DFT results

HSE06 predicts that Zn-site Ga in trigonal ZnCdSSe (space group P3m1, No. 156) (1 in 9) (remark: doubtful: the step to a band edge, which was taken from another method's bands, may not hold here) has a calculated largest spacing between adjacent energy levels near the Fermi level of 0.820 eV and a calculated occupied-unoccupied gap of 0.000 eV. When Cd0.5Zn0.5S0.5Se0.5 (wurtzite, P63mc) is measured, the band gap is 2.45 eV (film, 300 K, optical transmission).